1. TaSbO5 (space group P-1, no. 2): r²SCAN high-frequency dielectric constant ε∞ (r2SCAN) 4.43
2. Ca4CdO5 (space group I4/m, no. 87): r²SCAN high-frequency dielectric constant ε∞ (r2SCAN) 3.85
3. PbOF (space group P2/c, no. 13): r²SCAN high-frequency dielectric constant ε∞ (r2SCAN) 4.64
4. trirutile-type lithium hexafluorotitanate: r²SCAN high-frequency dielectric constant ε∞ (r2SCAN) 2.37
5. CrVO4-type aluminium orthophosphate: r²SCAN high-frequency dielectric constant ε∞ (r2SCAN) 2.81 [measured: AlPO4 (P3221): electronic permittivity = 2.32 (in the basal plane, optical value quoted from Weber's handbook)]
6. potassium dihydrogen orthovanadate (space group Fdd2, no. 43): r²SCAN high-frequency dielectric constant ε∞ (r2SCAN) 2.57
7. scheelite-type calcium molybdenum oxide: r²SCAN high-frequency dielectric constant ε∞ (r2SCAN) 3.75
8. tetragonal bismuth(III) oxychloride (space group P4/nmm, no. 129): r²SCAN high-frequency dielectric constant ε∞ (r2SCAN) 5.42